magnesium manganese selenide MgMn4Se5 [I-4] | HSE | cell volume per atom 25.9 A^3/atom
magnesium sulfide [P4_2/mnm] | r²SCAN | cell volume per atom 23.6 A^3/atom; vs experiment: MgS (Fm-3m): volume = 17.61 Å³/atom (diffraction)